Computed values

Compound, Symmetry, System, Theory, Remark, Result, expt.
Al6P5As, No. 115, -, SCAN+rVV10, -, heat of formation -0.71 eV per atom, -
SnZnCs2Cl6, No. 225, -, DFT-PBEsol, -, elastic stiffness constant C44 11.74 GPa; ν_VRH 0.316; polycrystalline longitudinal sound velocity 3.683 km s⁻¹; transverse wave speed cT in a polycrystalline solid 1.909 km s⁻¹; θD from elastic constants 208.6 K, -
InSiS3, No. 162, +0.5% biaxial strain parallel to (0001), vdW-DF3-opt2, without LO-TO splitting, top zone-centre optical mode 564 1/cm, -
In3Co2Zr3, No. 189, -, DFT-PBEsol, -, electronic DOS in a window of about ±0.2 eV centered on the Fermi energy 0.532 states/eV per atom; Voigt–Reuss–Hill shear modulus 63.41 GPa; E_VRH 163.3 GPa; elastic stiffness constant C11 214.7 GPa; elastic stiffness constant C12 88.74 GPa; elastic stiffness constant C13 93.44 GPa, -
Al2YCNO, No. 166, -, HISS, -, volume 12.0 Å3/atom, -
LiYOSe, R3m, -, DFT-PBEsol, without LO-TO splitting, top zone-centre optical mode 381 1/cm, -
ZrSe, No. 129, -, DFT (r2SCAN), -, electronic DOS in a window of about ±0.2 eV centered on the Fermi energy 0.669 states/eV per atom, -
SrHgF4, P4/mmm, 1 + 1 superlattice, hybrid DFT (HSE06), -, heat of formation -2.79 eV per atom, -
Si4C3Ge, No. 215, +0.5% biaxial strain parallel to (001), BEEF-vdW, -, volume 12.9 Å3/atom, -
In5NP4, No. 160, +1.5% uniaxial deformation along [0001], DFT (r2SCAN), -, min. optical phonon freq. at Γ (imag. as negative) 38.63 1/cm, -
SnSeTe, No. 164, -3% biaxial strain parallel to (0001), DFT (LDA), -, volume 26.2 Å3/atom, -
HfZrS4, P2/m, -, HSE06+D3, -, volume 23.2 Å3/atom, -
GaIn3B2As6, No. 156, -, DFT-PBEsol, -, Voigt–Reuss–Hill shear modulus 33.05 GPa; E_VRH 85.52 GPa; elastic stiffness constant C11 105.7 GPa; elastic stiffness constant C12 45.12 GPa; elastic stiffness constant C13 40.81 GPa; elastic stiffness constant C33 167.3 GPa, -
Sn2La2S3OCl2, No. 6, lattice fixed to that of La2Pb2S3OCl2, hybrid DFT (HSE06), -, computed minimum vertical band gap 2.359 eV, -
Ti2ZrS4Se2, P3m1, +0.5% biaxial strain in the (0001) plane, v2-sregTM, doubtful: the gap is so narrow that the bands may be crossed or inverted, computed minimum vertical band gap 0.172 eV, -
AlAg3, No. 166, -, HSE12s, doubtful, electronic DOS in a window of about ±0.2 eV centered on the Fermi energy 0.252 states/eV per atom; mean magnitude of the group velocity on the Fermi surface 10.08 10⁵ m/s, -
Al3InSb4, No. 38, -, DFT-PBEsol, -, volume 30.4 Å3/atom, -
GaB3Sb3As, No. 25, -, DFT-PBEsol, doubtful: the gap is so narrow that the bands may be inverted, hole effective mass (harmonic mean over directions) 0.185 m_e, -
Ga3InTe3S, No. 156, -2% biaxial strain parallel to (0001), DFT (LDA), -, computed minimum vertical band gap 0.702 eV, -
Zr3TaC4, No. 221, -, WC, -, heat of formation -0.89 eV per atom, -
L12 Pd3Sn, Pm-3m, -, DFT-PBEsol, -, volume 15.7 Å3/atom, volume 15.71 Å³/atom (diffraction)
rock-salt ZrN, No. 225, +3% uniaxial deformation along [111], DFT (r2SCAN), -, electronic DOS in a window of about ±0.2 eV centered on the Fermi energy 0.326 states/eV per atom; mean magnitude of the group velocity on the Fermi surface 10.01 10⁵ m/s; direction-averaged Drude plasma frequency 8.609 eV; Drude ħω_p (ab-plane component) 8.636 eV; Drude plasma energy ħω_p along the c axis 8.555 eV; ⟨ρλ⟩ (orientational average) 7.041 10⁻¹⁶ Ω m², "ZrN (Fm-3m): plasma energy 7.66 eV (film, 295 K, Drude-Lorentz fit to published optical spectra), plasma energy 7.35 eV (film, 295 K, Drude-Lorentz fit to published optical spectra), plasma energy 8.07 eV (film, 295 K, Drude-Lorentz fit to published optical spectra)"
CoNbP, No. 189, -, hybrid DFT (HSE06), doubtful: it includes the strain energy of another functional's geometry, heat of formation -0.73 eV per atom, -
ZnYLaCa, No. 139, -, DFT (r2SCAN), -, elastic stiffness constant C33 42.17 GPa; elastic stiffness constant C44 23.38 GPa; ν_VRH 0.232; polycrystalline longitudinal sound velocity 3.704 km s⁻¹; transverse wave speed cT in a polycrystalline solid 2.188 km s⁻¹; θD from elastic constants 227.1 K, -